{"compound": "CaThAs2", "space_group": "R-3m", "method": "r2SCAN+rVV10", "average electron effective mass [m0]": 0.28}
{"compound": "LaAg(IO3)4", "space_group": "Cc", "method": "r2SCAN, of the electrons alone, at long wavelengths", "real part of the refractive index": 1.997, "Δn": 0.069}
{"compound": "Ac2ThO4Te", "space_group": "P4/mmm", "method": "r2SCAN", "formation energy [eV per atom]": -3.59}
{"compound": "RbOH", "space_group": "Cmc21", "method": "r2SCAN", "theoretical density [g/cm3]": 3.58, "E_hull (compound itself excluded from the hull) [meV atom⁻¹]": -195, "observed": "RbOH (orthorhombic): density 3.2 g/cm³ (298 K)"}
{"compound": "TcAlSi", "space_group": "P4/nmm", "method": "r2SCAN+rVV10, averaged at 300 K", "⟨mh*⟩ [m0]": 0.57}
{"compound": "YbYIr4", "space_group": "F-43m", "method": "r2SCAN", "magnetic moment [Bohr magnetons per atom]": 0.00}
{"compound": "monoclinic NiP2", "method": "r2SCAN", "formation energy [eV per atom]": -0.42, "observed": "formation enthalpy -129.3 kJ/mol (298 K, relative to white phosphorus)"}
{"compound": "AuZnIn", "space_group": "F-43m", "method": "r2SCAN, for the best-conducting or the mean polarisation", "lowest plasmon energy ħω_p (highest-conductivity or averaged polarization) [eV]": 8.54}
{"compound": "ScCO3(OH)", "space_group": "P-1", "method": "r2SCAN+D4", "formation energy [eV per atom]": -2.17}
{"compound": "SrMgGe", "space_group": "Pnma", "method": "r2SCAN+rVV10", "mh* along the heaviest direction [m0]": 0.53, "VB1–VB2 splitting at the VBM [eV]": 0.21, "minimum energy separation to the next conduction band for states near the CBM [eV]": 0.17, "closest approach in energy of the top valence band to the next lower band around the VBM [eV]": 0.00, "max(⟨me*⟩, ⟨mh*⟩) [m0]": 0.41, "e–h directional contrast": 11.4}
{"compound": "NaPb2BiS4", "space_group": "P4/nmm", "method": "r2SCAN+rVV10", "magnetic moment [Bohr magnetons per atom]": 0.00}
{"compound": "CaAg5P", "space_group": "P4/nmm", "method": "PBEsol", "electron-phonon resistivity at 300 K [micro-ohm cm]": 7.6}
{"compound": "Na3AlF6", "space_group": "Fm-3m", "method": "r2SCAN, of the electrons alone, at long wavelengths", "Δn": 0.000, "real part of the refractive index": 1.350, "observed": "Na3AlF6 (P21/c): refractive index 1.35 (at 5000 nm); Na3AlF6 (cryolite, P21/c): size of the birefringence 0.001 (single crystal, at 589 nm)"}
{"compound": "MgAg", "space_group": "I41/amd", "method": "r2SCAN", "V/N [Å³ per atom]": 18.0, "observed": "MgAg (Pm-3m): volume 16.85 Å³/atom (diffraction)"}
{"compound": "GaPBr", "space_group": "P-3m1", "method": "r2SCAN+rVV10", "calculated energy gap [eV]": 1.01}
{"compound": "NaGaTe2", "space_group": "I4/mcm", "method": "r2SCAN+rVV10", "bulk modulus [GPa]": 27}
{"compound": "monoclinic La2Ti2O7", "system": "(001) face", "method": "r2SCAN", "E_surf [J/m^2]": 0.67}
{"compound": "LaP", "space_group": "P63/mmc", "method": "r2SCAN", "theoretical density [g/cm3]": 4.92, "cohesive energy [eV per atom]": 5.26, "observed": "LaP (Fm-3m): density 5.22 g/cm³, cohesive energy 1050 kJ/mol (heats of formation)"}
{"compound": "AgScTe2", "space_group": "R-3m", "method": "r2SCAN+rVV10", "V/N [Å³ per atom]": 26.5}
{"compound": "Lu2CCl2", "space_group": "P3m1", "method": "HSE06", "calculated smallest direct gap [eV]": 1.82}
{"compound": "LiTh2N3", "space_group": "Immm", "method": "r2SCAN+rVV10", "V/N [Å³ per atom]": 16.5}
{"compound": "Ge3SbTe4I", "space_group": "P3m1", "system": "gap: own, wavelength: 589, thickness: 500", "method": "r2SCAN+rVV10", "birefringence at 589 nm": 0.440}
{"compound": "La2Ge2Br", "space_group": "R-3m", "method": "r2SCAN+rVV10, from the Fermi surface", "direction-averaged plasma frequency [eV]": 3.52}
{"compound": "Sc2Se3", "space_group": "R-3", "method": "r2SCAN", "calculated smallest direct gap [eV]": 1.26, "observed": "Sc2Se3 (Fddd): band gap 2.13 eV"}